Crystal, Space group, Method, Volume [A^3/atom], expt.
BaAg₂GeS₄, "I222, no. 23", HSE06, 24.0, BaAg2GeS4 (I-42m): volume 23.36 Å³/atom (diffraction)